{"formula": "barium digermanide (BaGe2)", "sg": "No. 191", "xc": "DFT (PBEsol)", "V/N [Å³ per atom]": 27.2, "lab value": "BaGe2 (I41/amd): volume 27.93 Å³/atom (diffraction)"}
{"formula": "CaPb3Ge2O8", "sg": "C2", "case": "-1% uniaxial strain along [010]", "xc": "HSE06 hybrid DFT", "V/N [Å³ per atom]": 15.4}
{"formula": "Mn5Ir", "sg": "No. 38", "xc": "SevenNet-0 (machine-learned potential)", "remark": "doubtful: it relaxed to a cell whose proportions differ from the given one's by over 8%", "V/N [Å³ per atom]": 11.6}
{"formula": "C8H4Sb2", "sg": "No. 14", "xc": "r²SCAN+D3(BJ)", "V/N [Å³ per atom]": 16.6}
{"formula": "Ni4BPb", "sg": "No. 123", "xc": "PET-OMat-S (machine-learned potential)", "V/N [Å³ per atom]": 13.1}
{"formula": "GaInO3", "sg": "No. 10", "xc": "GAM", "V/N [Å³ per atom]": 18.5, "lab value": "GaInO3 (P63/mmc): volume 11.42 Å³/atom (diffraction)"}
{"formula": "C5FeO5", "sg": "No. 15", "case": "under biaxial strain of +2% in the (001) plane", "xc": "HSE06+D3", "V/N [Å³ per atom]": 16.2, "lab value": "unstrained C5FeO5 (C2/c): volume 16.01 Å³/atom (diffraction)"}
{"formula": "AgCuAuI2Br2", "sg": "C2", "xc": "PET-OMat-S (machine-learned potential)", "remark": "doubtful: it relaxed to a cell whose proportions differ from the given one's by over 8%", "V/N [Å³ per atom]": 32.5}